[MS-PBEl] tetragonal intermetallic HfV₂Ga₄ in I4/mmm: calculated band gap = 0.00 eV; vs experiment: band gap 0 eV (a metal, no gap)
[revTPSS] yavapaiite-type SrGeP₂O₈ in C2/m (remark: doubtful: it includes the strain energy of another functional's geometry): formation energy = -2.33 eV/atom
[r2SCAN meta-GGA] V2CN in P3m1, on the lattice of Ta2CN: lowest optical phonon at the zone centre (negative if imaginary) = 125.1 cm⁻¹
[PBE0] tetragonal In₃P₂Bi in I-4m2, on the lattice of In3P2Sb: calculated band gap = 0.60 eV
[r2SCAN+D3(BJ)] monoclinic Hg₂Te₂Se₃S in Cm: shortest distance from Se to its first shell of neighbours = 2.516 Å, longest distance from Se to its first shell of neighbours = 2.808 Å
[MS2] hexagonal intermetallic Be₅Sc in P6/mmm: formation energy = -0.18 eV/atom
[r2SCAN meta-GGA] rhombohedral BaPd₂Si (barium palladium silicide) in R-3m: phonon-limited resistivity at 300 K = 18.2 μΩ cm
[HSE06 hybrid DFT] tetragonal intermetallic Lu₂PdAg in P4/mmm, +1.5% uniaxial strain along [110], other dimensions held: lowest optical phonon at the zone centre (negative if imaginary) = 60.47 cm⁻¹